First-principles data

## PtNi2Al4 (R-3m)
DFT-PBEsol results
volume: 15.0 Å³ per atom

## CdZnGeSe4 (I-4), -4.5% biaxial strain in the (001) plane
TASK results
mean electron mass: 0.26 electron masses

## NiGeF4 (C2/c)
DFT-PBEsol results
remark: without LO-TO splitting
top optical phonon: 429 cm⁻¹

## Fe$_5$Si (P$\bar{3}$m1), under biaxial strain of -1% in the (0001) plane
DFT-PBEsol results
density of states within about 0.2 eV of the Fermi level: 0.827 states/eV per atom
spin polarisation near the Fermi level: -7.07 %
largest spin moment on one atom: 2.306 μB
magnetocrystalline anisotropy (positive for an easy axis): 0.005 meV/atom
magnetocrystalline anisotropy per volume (positive for an easy axis): 0.082 MJ/m³
orbital moment of the most magnetic element: 0.035 μB

## Co$_3$Fe (I4/mmm)
PBEsol+DMFT results
largest lasting moment of a d shell in the paramagnet: 1.840 μB
largest instantaneous moment of a d shell: 2.402 μB

## Ta$_2$SnSe$_4$ (C2/m)
PET-OMat-S (machine-learned potential) results
energy of formation: -0.66 eV per atom

## Al$_2$Ni$_5$Cu (I4/mmm)
DFT-HSE06 results
volume: 11.1 Å³ per atom

## CdPb$_3$Se$_2$Te$_2$ (R$\bar{3}$m)
GFN1-xTB (tight binding) results
volume: 27.7 Å³ per atom

## Au$_2$Ni (Cmcm)
TM results
volume: 14.9 Å³ per atom

## MnMgF$_6$ (Fm$\bar{3}$m), moments aligned ↑↑↓↓
DFT (LDA) results
largest spin moment on one atom: 2.564 μB
energy relative to the parallel start: -4.868 meV per Mn atom

## URbF$_6$ (R$\bar{3}$)
SevenNet-0 (machine-learned potential) results
lowest optical phonon at the zone centre (negative if imaginary): 52.99 cm⁻¹

## In$_7$PAs$_4$Sb$_2$ (R3m)
DFT-r2SCAN results
elastic constant C44: 23.37 GPa
Poisson's ratio (Hill average): 0.290
Vickers hardness (empirical estimate): 3.949 GPa
longitudinal speed of sound in a polycrystal: 4.024 km/s
transverse speed of sound in a polycrystal: 2.189 km/s
elastic Debye temperature: 234.1 K

## MoHf$_7$ (I4/mmm)
optB86b-vdW results
remark: doubtful: it includes the strain energy of another functional's geometry
energy of formation: 0.11 eV per atom

## CF$_4$ (Cmc2$_1$)
r²SCANh results
theoretical smallest direct gap: 11.42 eV

## GaMg (C2/m), +0.8% [001] uniaxial strain
PET-MAD-S 1.6 (machine-learned potential) results
volume: 19.0 Å³ per atom
expt.: unstrained GaMg (I41/a): volume = 19.16 Å³/atom (diffraction)

## TeO$_2$ (Ima2)
PBEsol+D3(BJ) results
theoretical band gap: 2.80 eV
expt.: TeO2 (amorphous): optical gap = 3.44 eV